First-principles data

Crystal  Space group  Case  Functional  Remark  Result  observed
platinum diselenide  -  neutral point defect Pt_Se in a sheet, calculated in a cell of 36 atoms  PBEsol  -  height between the outermost atoms 2.668 Å; mean outward shift of the defect site's first shell of neighbours 0.008 Å; largest shift of a host atom 0.036 Å  -
Bi2OS2  -  neutral O vacancy in a sheet, 20-atom cell  PBE  -  electron affinity 4.27 eV  -
Ga2PAs  P3m1  -  HSE06@PBE  -  theoretical band gap 1.62 eV  Ga2PAs (alloy, F-43m): band gap 2.0 eV (300 K)
GaAlO3  R-3  (0001) surface, 8.9 Å film  WC  -  ionization potential 6.62 eV  -
rhombohedral ZnCdTeSe  R3m, #160  -  LDA  doubtful: the cell and its end members may not have kept one structure  energy of mixing from CdZnSe2 and CdZnTe2 in the R3m structure -6.332 meV/atom  -
indium phosphide  -  -  r²SCAN  -  volume 25.7 Å³ per atom  volume 25.27 Å³/atom (diffraction)
hexagonal MoTiN2(11-20) slab  P-6m2, #187  7.2 Å thick  PET-OMAD-S (machine-learned potential)  -  surface energy 2.31 J/m²  -
SrPtAs  P63/mmc  Pb substituting for As, 1 in 8  AM05  doubtful: it includes the strain energy of another functional's geometry  substitution energy 1.75 eV  -
monoclinic Mo2WTa2(100) slab  C2/m, #12  13.0 Å thick  r²SCAN  -  density of states within about 0.2 eV of the Fermi level 0.654 states/eV per atom  -
monoclinic CdSbS2Br  C2/m, #12  -  PBE0  -  theoretical widest gap near the Fermi level 3.027 eV; theoretical gap between filled and empty levels 3.027 eV  -
rhombohedral Si3Ge3N8  R-3m, #166  -  r²SCAN  -  hole mass (harmonic mean over directions) 0.803 m_e; energy of mixing from Si3N4 and Ge3N4 in the Fd-3m structure -13.75 meV/atom  -
trigonal Zn6S2Se3Te  P3m1, #156  point defect Sb_Se (site 1 of 3), 1-in-9 replacement  r²SCAN  -  substitution energy 2.63 eV  -
trigonal ZnCdO2  P3m1, #156  neutral point defect V_O (next to 1 Cd and 3 Zn), 36-atom supercell, elemental reference states  SevenNet-0 (machine-learned potential)  -  defect formation energy 3.29 eV  -
GaAl4P5  Imm2  (100) surface, 5.8 Å film  HSE06@PBE  -  theoretical smallest direct gap 1.279 eV  -
CdHgGa2Al2Te8  C2  -  PBEsol  doubtful  mean electron mass 0.14 electron masses  -
Ge2Si  F222  neutral Ge vacancy (next to 4 Si), under -1% of biaxial strain in the (110) plane ({100} on the underlying cubic axes), 30-atom cell  GFN1-xTB (tight binding)  -  theoretical gap between filled and empty levels 0.000 eV  -
wurtzite ZnSe  P63mc  (11-20) surface, 8.1 Å film  r²SCAN  -  ionization potential 6.13 eV  ZnSe (F-43m): ionisation energy 6.7 eV (approximate)
rhombohedral Mg6Sb3As  R-3m, #166  -  PET-OMat-S (machine-learned potential)  -  bulk modulus 39 GPa  -
tetragonal strontium carbide  I4/mmm, #139  neutral point defect V_C, calculated in a cell of 48 atoms  PBE  -  net spin moment of the cell 2 μB; largest spin moment on one atom 1.438 μB  -
tetragonal Zn2MgSiO5  P4/nmm, #129  -  PBE  -  density 4.449 g/cm³; mean distance to the nearest neighbour 1.821 Å; lattice constant a 6.527 Å; lattice constant c 4.611 Å; mean distance from Zn to its 5 nearest neighbours 2.178 Å; mean distance from Mg to its 5 nearest neighbours 2.039 Å  -
monoclinic SnZrN2Cl2  C2/m, #12  two-dimensional crystal, 1-layer  HSE06@PBE  -  electron affinity 5.24 eV  -
cubic ErCu2Y  Fm-3m, #225  point defect Zn_Cu, 1-in-16 replacement  r²SCAN  doubtful: it includes the strain energy of another functional's geometry  substitution energy -0.26 eV  -
monoclinic Zr6TaHfSi8  Pm, #6  -  MACE-MPA-0 (machine-learned potential)  -  transverse speed of sound in a polycrystal 3.915 km/s; elastic Debye temperature 499.8 K  -
In4Se3S  Cm  -  MACE-MPA-0+D3(BJ) (machine-learned potential)  without LO-TO splitting  top optical phonon 268 cm⁻¹  -
tetragonal CrTi2N3(110) slab  I4/mmm, #139  8.4 Å thick  PBE  -  net moment 0.44 μB per atom  -
rock-salt YN  Fm-3m  (001) surface, 12.1 Å film  PBEsol  -  surface energy 1.12 J/m²  -
monoclinic NbTiSi4  C2, #5  point defect Ta_Ti, 1-in-5 replacement  PBE  doubtful: it includes the strain energy of another functional's geometry  substitution energy 0.88 eV  -
tetragonal AgLi  P4/mmm, #123  -  PBEsol  doubtful  density of states within about 0.4 eV of the Fermi level 0.266 states/eV per atom  -
1T-vanadium ditelluride  P-3m1, #164  -  PBE+D3(BJ)  -  energy of formation -0.30 eV per atom  -
rhombohedral Co2BaAsPO8  R3, #146  -  MACE-MPA-0 (machine-learned potential)  -  bulk modulus 67 GPa  -
hexagonal NbHfC2  P-6m2, #187  -  PET-MAD-S 1.6 (machine-learned potential)  -  elastic constant C44 130.4 GPa; Poisson's ratio (Hill average) 0.264; longitudinal speed of sound in a polycrystal 6.211 km/s; transverse speed of sound in a polycrystal 3.516 km/s; elastic Debye temperature 510.0 K  -
rhombohedral Al5PAs3Sb(11-20) slab  R3m, #160  8.2 Å thick  PET-MAD-S 1.6+D3(BJ) (machine-learned potential)  -  surface energy 0.89 J/m²  -